Compound; Space group; Theory; Remark; n; Δn; experimental value
marshite (CuI); -; HSEsol; of the electrons alone, at long wavelengths; 2.28; 0.000; refractive index 2.34 (marshite)
beryllonite (NaBePO4); -; HSE06+D3; of the electrons alone, at long wavelengths; 1.55; 0.0103; refractive index 1.56 (beryllonite, mean of principal indices), size of the birefringence 0.009 (beryllonite, single crystal, at 589 nm)
BaY2CuO5; Pnma; B3LYP; of the electrons alone, at long wavelengths; 2.05; 0.0706; -
cubic LiH; Fm-3m; r2SCAN0; of the electrons alone, at long wavelengths; 1.92; 0.000; refractive index 1.9847 (at 589.2 nm, 298 K, prism refraction)